According to EAM (force field), Ta2PdAuAl2 (C2/m) (remark: doubtful: it relaxed to a cell whose proportions differ from the given one's by over 8%) has a shear modulus (VRH average) of 37.93 GPa, a Hill-averaged Young's modulus of 105.0 GPa, a Poisson's ratio (Hill) of 0.384, a polycrystalline longitudinal sound velocity of 4.174 km s⁻¹, a S-wave velocity of the polycrystalline material of 1.813 km s⁻¹ and an elastic-constant Debye temperature TD of 235.9 K.

In experiments on SnO2 (P42/mnm), the shear modulus is 98 GPa (polycrystal, ultrasonic), the Young's modulus is 230 GPa (typical, dense ceramic), the Poisson's ratio is 0.29 (single crystal, Voigt-Reuss-Hill average of ultrasonic elastic constants), the longitudinal speed of sound is 6.91 km/s (rutile, polycrystal) and the transverse speed of sound is 3.84 km/s (rutile). According to GGA-PBEsol, rutile SnO2 (P42/mnm) has a shear modulus (VRH average) of 87.33 GPa, a Hill-averaged Young's modulus of 227.2 GPa, a maximum zone-centre phonon frequency ω_max of the modelled cell of 733.1 cm-1, a Poisson's ratio (Hill) of 0.301, a polycrystalline longitudinal sound velocity of 6.702 km s⁻¹ and a S-wave velocity of the polycrystalline material of 3.576 km s⁻¹.

At the MACE-MPA-0 (machine-learned potential) level, TaSiC2 (Pmn21) shows a shear modulus (VRH average) of 59.93 GPa, a Hill-averaged Young's modulus of 158.1 GPa, a Poisson's ratio (Hill) of 0.319, a polycrystalline longitudinal sound velocity of 5.330 km s⁻¹, a S-wave velocity of the polycrystalline material of 2.748 km s⁻¹ and an elastic-constant Debye temperature TD of 398.0 K.

According to PET-MAD-S 1.6+D3(BJ) (machine-learned potential), tetragonal Sr2SeH2 (I4/mmm) has a shear modulus (VRH average) of 27.14 GPa, a Hill-averaged Young's modulus of 67.24 GPa, an elastic constant C11 of 114.7 GPa, an elastic constant C12 of -2.48 GPa, an elastic constant C13 of 23.49 GPa and an elastic constant C33 of 70.13 GPa.

At the PET-OMat-S (machine-learned potential) level, hexagonal AuBaAs (P-6m2) shows a shear modulus (VRH average) of 26.44 GPa, a Hill-averaged Young's modulus of 68.04 GPa, an elastic constant C11 of 108.3 GPa, an elastic constant C12 of 43.82 GPa, an elastic constant C13 of 27.61 GPa and an elastic constant C33 of 75.96 GPa.

According to PET-OMAD-S (machine-learned potential), hexagonal SnCdBa (P63/mmc) has a shear modulus (VRH average) of 21.87 GPa, a Hill-averaged Young's modulus of 53.15 GPa, an elastic constant C11 of 85.26 GPa, an elastic constant C12 of 18.47 GPa, an elastic constant C13 of 22.73 GPa and an elastic constant C33 of 26.56 GPa.

According to SevenNet-l3i5 (machine-learned potential), rhombohedral Sn2ZnCoO6 (R3) has a shear modulus (VRH average) of 37.25 GPa, a Hill-averaged Young's modulus of 102.5 GPa, an elastic constant C11 of 241.7 GPa, an elastic constant C12 of 127.9 GPa, an elastic constant C13 of 84.95 GPa and an elastic constant C33 of 181.1 GPa.

At the PET-OMat-S (machine-learned potential) level, monoclinic HgSb2S2Cl2 (C2/m) (remark: doubtful: it relaxed to a cell whose proportions differ from the given one's by over 8%) shows a shear modulus (VRH average) of 3.03 GPa, a Hill-averaged Young's modulus of 7.93 GPa, a Poisson's ratio (Hill) of 0.311, a polycrystalline longitudinal sound velocity of 1.577 km s⁻¹, a S-wave velocity of the polycrystalline material of 0.826 km s⁻¹ and an elastic-constant Debye temperature TD of 87.58 K.

According to GGA-PBEsol, hexagonal CuAgBa2Sb2 (P-6m2) has a shear modulus (VRH average) of 29.40 GPa, a Hill-averaged Young's modulus of 73.18 GPa, an elastic constant C11 of 104.1 GPa, an elastic constant C12 of 35.85 GPa, an elastic constant C13 of 27.83 GPa and an elastic constant C33 of 58.44 GPa.

At the GGA-PBEsol level, monoclinic Hf2Y2O7 (C2/m) shows a shear modulus (VRH average) of 30.38 GPa, a Hill-averaged Young's modulus of 83.58 GPa, a Poisson's ratio (Hill) of 0.376, a polycrystalline longitudinal sound velocity of 4.982 km s⁻¹ and a S-wave velocity of the polycrystalline material of 2.224 km s⁻¹.

According to EAM (force field), orthorhombic Pd5Ni (Cmmm) has a shear modulus (VRH average) of 52.07 GPa, a Hill-averaged Young's modulus of 143.1 GPa, a Poisson's ratio (Hill) of 0.374, a polycrystalline longitudinal sound velocity of 4.743 km s⁻¹, a S-wave velocity of the polycrystalline material of 2.130 km s⁻¹ and an elastic-constant Debye temperature TD of 295.1 K.

According to MACE-MPA-0 (machine-learned potential), tetragonal Nb2TaP3 (I41md) has a shear modulus (VRH average) of 117.8 GPa, a Hill-averaged Young's modulus of 297.1 GPa, an elastic constant C11 of 378.1 GPa, an elastic constant C12 of 149.4 GPa, an elastic constant C13 of 130.7 GPa and an elastic constant C33 of 302.9 GPa.

According to PET-OMAD-S (machine-learned potential), Rb4H3Cl (Pm-3m) has a shear modulus (VRH average) of 8.72 GPa, a Hill-averaged Young's modulus of 21.03 GPa, a maximum zone-centre phonon frequency ω_max of the modelled cell of 506.9 cm-1, an energy relative to the composition-weighted average of RbCl and RbH in their Fm-3m forms of 19.32 meV per atom, a Poisson's ratio (Hill) of 0.206 and a polycrystalline longitudinal sound velocity of 2.999 km s⁻¹.

At the PET-MAD-S 1.6 (machine-learned potential) level, CsRbK4Te2H2 (I4/mmm) shows a shear modulus (VRH average) of 9.50 GPa, a Hill-averaged Young's modulus of 23.68 GPa, a maximum zone-centre phonon frequency ω_max of the modelled cell of 872.4 cm-1, a Poisson's ratio (Hill) of 0.246, a polycrystalline longitudinal sound velocity of 2.974 km s⁻¹ and a S-wave velocity of the polycrystalline material of 1.726 km s⁻¹.

At the PET-OMat-S (machine-learned potential) level, orthorhombic AlZnNi (Imma) shows a shear modulus (VRH average) of 63.89 GPa, a Hill-averaged Young's modulus of 160.5 GPa, a Poisson's ratio (Hill) of 0.256, a polycrystalline longitudinal sound velocity of 5.929 km s⁻¹, a S-wave velocity of the polycrystalline material of 3.395 km s⁻¹ and an elastic-constant Debye temperature TD of 454.5 K.

At the PET-OMat-S (machine-learned potential) level, TiTa2Ir (P42/mmc) shows a shear modulus (VRH average) of 84.18 GPa, a Hill-averaged Young's modulus of 223.2 GPa, an elastic constant C11 of 393.9 GPa, an elastic constant C12 of 125.2 GPa, an elastic constant C13 of 132.2 GPa and an elastic constant C33 of 358.4 GPa.

At the GGA-PBEsol level, KInSe (Cmcm) shows a shear modulus (VRH average) of 6.83 GPa, a Hill-averaged Young's modulus of 18.99 GPa and a Poisson's ratio (Hill) of 0.390.

At the MACE-MPA-0 (machine-learned potential) level, Ti2TaC2 (C2/c) shows a shear modulus (VRH average) of 123.4 GPa, a Hill-averaged Young's modulus of 308.1 GPa, a Poisson's ratio (Hill) of 0.249, a polycrystalline longitudinal sound velocity of 6.743 km s⁻¹, a S-wave velocity of the polycrystalline material of 3.899 km s⁻¹ and an elastic-constant Debye temperature TD of 558.1 K.

At the PET-OMAD-S (machine-learned potential) level, SnPtO4 (P2/m) shows a shear modulus (VRH average) of 86.44 GPa, a Hill-averaged Young's modulus of 227.4 GPa, a Poisson's ratio (Hill) of 0.316, a polycrystalline longitudinal sound velocity of 5.935 km s⁻¹, a S-wave velocity of the polycrystalline material of 3.081 km s⁻¹ and an elastic-constant Debye temperature TD of 455.1 K.

At the SevenNet-l3i5 (machine-learned potential) level, orthorhombic IrPdGe2 (Pmc21) shows a shear modulus (VRH average) of 28.93 GPa, a Hill-averaged Young's modulus of 80.69 GPa, a Poisson's ratio (Hill) of 0.394, a polycrystalline longitudinal sound velocity of 3.842 km s⁻¹, a S-wave velocity of the polycrystalline material of 1.604 km s⁻¹ and an elastic-constant Debye temperature TD of 212.7 K.

According to PET-OMat-S (machine-learned potential), rhombohedral ordered In0.75Ga0.25Sb (R3m) has a shear modulus (VRH average) of 18.10 GPa, a Hill-averaged Young's modulus of 46.91 GPa, an elastic constant C11 of 66.05 GPa, an elastic constant C12 of 26.86 GPa, an elastic constant C13 of 21.04 GPa and an elastic constant C33 of 75.32 GPa.

According to PET-OMat-S (machine-learned potential), orthorhombic ordered Cs0.75Rb0.25Cl (Cmmm) has a shear modulus (VRH average) of 6.33 GPa, a Hill-averaged Young's modulus of 16.23 GPa, a Poisson's ratio (Hill) of 0.283, a polycrystalline longitudinal sound velocity of 2.619 km s⁻¹, a S-wave velocity of the polycrystalline material of 1.442 km s⁻¹ and an elastic-constant Debye temperature TD of 136.9 K.

At the r²SCAN level, rock-salt RbH (Fm-3m) shows a shear modulus (VRH average) of 8.73 GPa, a Hill-averaged Young's modulus of 21.13 GPa, an elastic constant C11 of 28.04 GPa, an elastic constant C12 of 4.21 GPa, an elastic constant C44 of 7.07 GPa and a maximum zone-centre phonon frequency ω_max of the modelled cell of 587.9 cm-1.

At the r²SCAN level, GaBN2 (P-4m2) shows a shear modulus (VRH average) of 185.1 GPa, a Hill-averaged Young's modulus of 452.0 GPa, a maximum zone-centre phonon frequency ω_max of the modelled cell of 944.4 cm-1, a Poisson's ratio (Hill) of 0.221, a polycrystalline longitudinal sound velocity of 9.827 km s⁻¹ and a S-wave velocity of the polycrystalline material of 5.883 km s⁻¹.